According to DFT (PBEsol), MgZnF4 (I41md) has a K0 of 107 GPa.

At the DFT (PBEsol) level, HfTaC2 (hafnium tantalum carbide) (P-3m1) shows a K0 of 266 GPa.

According to DFT (PBEsol), BeZn3S4 (beryllium zinc sulfide) (P-43m) has a K0 of 83 GPa.

At the PET-OMAD-S (machine-learned potential) level, NbSiC2 (P-4m2) shows a K0 of 199 GPa.

According to PET-OMAD-S (machine-learned potential), rock-salt CaS (Fm-3m) (pressurized to 4 GPa) has a K0 of 77 GPa. When CaS (Fm-3m) at ambient pressure is measured, the bulk modulus is 64 GPa.

At the DFT (PBEsol) level, InBNAs (R3m) shows a K0 of 121 GPa.

According to DFT (PBEsol), InAl2N3 (indium aluminum nitride) (P3m1) has a K0 of 174 GPa.

At the PET-OMat-S (machine-learned potential) level, TiAgCu2 (I-4m2) shows a K0 of 126 GPa.

At the DFT (PBEsol) level, TaNiSi (tantalum nickel silicide) (F-43m) shows a K0 of 203 GPa.

According to DFT (PBEsol), zinc-blende InSb (F-43m) (at 4 GPa) has a K0 of 61 GPa. In the lab, InSb (F-43m) at ambient pressure shows a bulk modulus of 48.31 GPa.

At the DFT (PBEsol) level, Rh shows a K0 of 297 GPa. Experiment gives it a bulk modulus of 251 GPa (powder, 295 K, X-ray diffraction in a diamond anvil cell).

According to DFT (PBEsol), β-HgS has a K0 of 60 GPa. Measurements on HgS (P3221) find a bulk modulus of 19.4 GPa (powder, high-pressure X-ray diffraction to 20 GPa).

At the PET-OMAD-S (machine-learned potential) level, ZrTa3C4 (zirconium tantalum carbide) (Pm-3m) shows a K0 of 283 GPa.

According to DFT (PBEsol), TiCuAl intermetallic (I4mm) has a K0 of 133 GPa.

According to DFT (PBEsol), tetra-auricupride (AuCu) (pressurized to 3 GPa) has a K0 of 187 GPa. In the lab, AuCu (alloy, Fm-3m) at ambient pressure shows a bulk modulus of 163 GPa ((C11+2C12)/3 from measured elastic constants).

According to DFT (PBEsol), VTaC2 (vanadium tantalum carbide) (P-6m2) has a K0 of 259 GPa.

At the DFT (PBEsol) level, ScAl3 intermetallic (Pm-3m) (keeping the RhAl3 lattice) shows a K0 of 174 GPa. When unstrained ScAl3 (L1_2, Pm-3m) is measured, the bulk modulus is 99 GPa (298 K).

At the DFT (PBEsol) level, Mg2SiGeO6 (R3) shows a K0 of 189 GPa.

According to DFT (PBEsol), PtSnO2 (platinum tin oxide) (R-3m) has a K0 of 128 GPa.

At the DFT (PBE) level, 3C-SiC (F-43m) (pressurized to 2 GPa) shows a K0 of 220 GPa. Experiment gives SiC (zinc blende (3C, beta), F-43m) at ambient pressure a bulk modulus of 225 GPa (quoted earlier experiment).

According to PET-OMAD-S (machine-learned potential), ZnO (zinc oxide) (Cmc2_1) has a K0 of 143 GPa. Measurements on ZnO (zincite, P63mc) find a bulk modulus of 143.5 GPa (single crystal, 298 K, adiabatic).

At the DFT (PBEsol) level, Ca3Ga3Sn2GeH3 (R3) shows a K0 of 50 GPa.

At the DFT (PBEsol) level, fcc Zr shows a K0 of 96 GPa. In experiments on Zr (P63/mmc), the bulk modulus is 94.5 GPa (adiabatic, ultrasonics).

According to PET-OMAD-S (machine-learned potential), smithsonite (ZnCO3) (R-3c) has a K0 of 127 GPa. As measured, it has a bulk modulus of 124 GPa.

According to DFT (PBEsol), SrPd2Si2 (I4/mmm) has a K0 of 103 GPa.

At the DFT (PBEsol) level, TiNi2Sn intermetallic (Fm-3m) (pressurized to 4 GPa) shows a K0 of 193 GPa.

According to DFT (PBEsol), ZrNbSi2 (R-3m) has a K0 of 140 GPa.

At the PET-OMAD-S (machine-learned potential) level, rock-salt LiBr (pressurized to 5 GPa) shows a K0 of 53 GPa. In experiments on LiBr (Fm-3m) at ambient pressure, the bulk modulus is 23.8 GPa.

At the DFT (PBEsol) level, Sr (Fm-3m) shows a K0 of 13 GPa. In the lab, it shows a bulk modulus of 11.6 GPa (300 K).

According to MACE-MPA-0 (machine-learned potential), RhNiAg2 (P4/mmm) has a K0 of 122 GPa.

At the DFT (PBEsol) level, Hf2TiCN2 (P3m1) shows a K0 of 265 GPa.

At the DFT (PBEsol) level, KAgBr2 (potassium silver bromide) (P4/mmm) shows a K0 of 28 GPa.